Simulation summary

## spinel HgIn$_2$S$_4$
r²SCAN+D3 results
formation energy per atom: -0.66 eV per atom

## Ba(IO$_3$)$_2$·H$_2$O in C2/c, monoclinic
r²SCAN results
atomic volume: 15.0 Å³/atom
observed: volume 14.91 Å³/atom (diffraction)

## frankdicksonite (BaF$_2$)
r²SCAN, at 300 K with vibrations results
atomic volume: 20.2 Å³/atom
observed: volume 19.86 Å³/atom (diffraction)

## cubic GaV$_4$S$_8$
revPBE results
lattice parameter along the a axis: 9.817 angstrom
observed: a = 9.661 Å (diffraction)

## t-Na$_3$SbS$_4$
PBEsol results
atomic volume: 22.6 Å³/atom
observed: volume 23.39 Å³/atom (diffraction)

## half-Heusler GdPdBi
r²SCAN+D3 results
spin moment of gadolinium: 7.07 Bohr magnetons

## CrOCl in Pmmn, orthorhombic
HSEsol results
bulk modulus B$_0$: 31 GPa
observed: bulk modulus 29 GPa (orthorhombic FeOCl-type layered ambient phase, single crystal, single-crystal x-ray diffraction in diamond anvil cell)

## ZnIn$_2$Te$_4$ in I$\bar{4}$, tetragonal, on the r2SCAN+rVV10 structure
B3LYP results
calculated minimum direct band gap: 1.99 eV
observed: smallest direct gap 1.87 eV (reflectivity)

## Mo$_2$N in I4$_1$/amd, tetragonal
rev-vdW-DF2 results
formation energy per atom: -0.39 eV per atom
observed: formation enthalpy -0.2829 eV/atom (powder, 298 K, combustion calorimetry)

## KPb2Cl5 in P21/c
r²SCAN+D4 results
remark: it relaxed far from the starting structure
elastic constant C$_{33}$: 40.9 GPa
elastic constant C$_{44}$: 13.2 GPa
elastic constant C$_{66}$: 16.4 GPa

## BaSnS$_2$ in P2$_1$/c, monoclinic, on the r2SCAN+rVV10 structure
QSGW with the vertex results
calculated minimum direct band gap: 3.08 eV
observed: band gap 2.4 eV (monoclinic)

## CsSmCdSe$_3$ in Cmcm, orthorhombic
SCAN results
lattice parameter along the a axis: 4.324 angstrom
b-axis length: 16.043 angstrom
lattice parameter c: 11.263 angstrom
observed: a = 4.3, b = 15.779, c = 11.201 Å (153 K, diffraction, on the paper's own axes)

## InF$_3$ in R$\bar{3}$c, rhombohedral, on the r2SCAN structure
HSE06 results
calculated energy gap: 6.46 eV
observed: band gap 8.2 eV

## GaSb, on the r2SCAN+rVV10 structure
r²SCAN with spin-orbit coupling, by independent particles and with the shift to HSE06's gap, where absorption reaches 1 per μm results
calculated optical bandgap: 0.84 eV
observed: band gap 0.8 eV (80 K, optical absorption edge)

## β-K2SO4-type Tl$_2$SeO$_4$
MS2 results
remark: it relaxed far from the starting structure
orientation-averaged shear modulus G: 7.94 GPa
polycrystalline Young's modulus E: 21.7 GPa
polycrystalline Poisson's ratio ν: 0.370
elastic constant C$_{11}$: 42.8 GPa
elastic constant C$_{12}$: 18.8 GPa
elastic constant C$_{13}$: 22.5 GPa

## delafossite CuInO2 in R-3m
LAK results
formation energy per atom: -1.48 eV per atom